Simulation summary

compound  symmetry  system  theory  remark  result  lab value
CaF<sub>2</sub>  Fm-3m  sheared by +2.25% between the [110] and [001] axes  PBEsol  -  lowest q = 0 optical phonon frequency ν<sub>opt</sub> (minus sign if imaginary) 238.1 1/cm; average high-frequency dielectric constant 2.324; long-wavelength refractive index n<sub>∞</sub> averaged over polarisation directions 1.524  unstrained CaF2 (Fm-3m): electronic permittivity 2.05, refractive index 1.434 (average index)
In<sub>6</sub>NP<sub>4</sub>As  R3  biaxial ε<sub>∥</sub> = -2%, (0001) plane  r2SCAN  -  ε<sub>zz</sub> (z normal to the (0001) plane) 1.134 %  -
Zr<sub>2</sub>CO  P4/mmm  -  PBEsol  -  bulk elastic modulus 237 GPa  -
Cd4SSeTe3Zn  Cm, no. 8  -  PBEsol  -  lowest q = 0 optical phonon frequency ν<sub>opt</sub> (minus sign if imaginary) 32.24 1/cm  -
SrWO4  P2/c  -  DD-RSH-CAM  -  calculated minimum vertical band gap 6.248 eV  -
WMoCoAl  F-43m  -  HSE06  -  bulk elastic modulus 244 GPa  -
TaWMo<sub>2</sub>S<sub>8</sub>  P3m1  biaxial ε<sub>∥</sub> = +1.5%, (0001) plane  r2SCAN+D3(BJ)  -  lattice parameter a 3.256 Å; cell length c 24.49 Å; ρ 6.003 g/cm³; mean distance to the closest neighbouring atom 2.429 Å; minimum first-shell coordination distance d<sub>min</sub> of S 2.421 Å; d<sub>max</sub> from S to its first coordination shell 2.450 Å  -
Li2BaSrAs2  P-3m1  keeping the Li2BaSrP2 lattice  r2SCAN  -  calculated band-gap energy 1.25 eV  -
LaYSe<sub>3</sub>  Fdd2  -  PBEsol  -  longitudinal wave velocity of the polycrystalline aggregate 3.645 km/s; transverse elastic wave velocity in the polycrystal 2.028 km/s; θ<sub>D</sub>^el 214.3 K  -
Pt<sub>2</sub>CuAl  I4/mmm  -  PBEsol  -  calculated band-gap energy 0.00 eV  -
Al<sub>3</sub>PNSb  P3m1  -  PBEsol  without LO-TO splitting  highest optical phonon frequency at Γ 709 1/cm  -
MgZn<sub>2</sub>F<sub>6</sub>  P-31m  under 16 GPa  PBEsol  doubtful: two programs disagree under PBEsol  double refraction (n<sub>e</sub> − n<sub>o</sub>) -0.046  -
L12 Mn<sub>3</sub>Ge  Pm-3m  -  PBEsol  -  cell volume per atom 11.6 Å^3/atom  -
Al<sub>2</sub>BP<sub>2</sub>As  P3m1  biaxial ε<sub>∥</sub> = -0.5%, (10-10) plane  r2SCAN  -  strain-induced change in total energy 0.655 meV/atom; avg. in-plane stress (+ = tension) -1.119 GPa  -
GeO<sub>2</sub>  P2<sub>1</sub>/c  at the lattice parameters of TiO<sub>2</sub>  DD-RSH-CAM  -  calculated band-gap energy 4.24 eV  unstrained GeO2 (rutile, P42/mnm): band gap 4.68 eV (10 K, optical absorption)
Y<sub>2</sub>Sc<sub>2</sub>AlN<sub>5</sub>  R3m  -1% [1-100] uniaxial strain  rev-vdW-DF2  doubtful: the gap is so narrow that the bands may be crossed or inverted  calculated band-gap energy 0.14 eV  -
Cs<sub>2</sub>B<sub>2</sub>ZrO<sub>6</sub>  R-3m  -  TASK  -  calculated band-gap energy 5.02 eV  -
Rh<sub>2</sub>ZnAl  Fm-3m  +1% [001] uniaxial strain  LDA  without LO-TO splitting  highest optical phonon frequency at Γ 323 1/cm  -
Cs<sub>5</sub>HF<sub>4</sub>  C2/m  -  r2SCAN  -  average high-frequency dielectric constant 2.395; long-wavelength refractive index n<sub>∞</sub> averaged over polarisation directions 1.548  -
HfTaNbC<sub>2</sub>  Imm2  -  optB88-vdW  -  electronic density of states near the Fermi level (within about 0.2 eV) 0.308 states/eV per atom  -
CuAl<sub>2</sub>Se<sub>3</sub>I  Cm  -  LDA  -  hole effective mass (harmonic mean over directions) 0.949 m₀  -
AsCu<sub>3</sub>  Pm-3m  under 3 GPa  r2SCAN  -  calculated band-gap energy 0.00 eV  -
Ga2BAs3  P3m1  -  PBEsol  doubtful: the gap is so narrow that the bands may be crossed or inverted  calculated minimum vertical band gap 0.089 eV  -
Sr<sub>2</sub>MgCu  P4mm  at the lattice parameters of Sr<sub>2</sub>MgAg  r2SCAN+SOC  doubtful  Fermi-surface average of v<sub>F</sub> 4.911 10⁵ m/s  -